double perovskite strontium copper tellurate by DFT-r2SCAN -> cell volume per atom 13 Å³/atom; vs measured: volume 12.49 Å³/atom (diffraction)
hafnium monosulfide (HfS) [P4/nmm, no. 129] by DFT-r2SCAN -> cell volume per atom 18 Å³/atom
silver subfluoride (Ag2F) by r²SCAN+D4 -> cell volume per atom 15 Å³/atom; vs measured: volume 14.56 Å³/atom (diffraction)
La3InTe2 [C2/m] by DFT-r2SCAN -> cell volume per atom 35 Å³/atom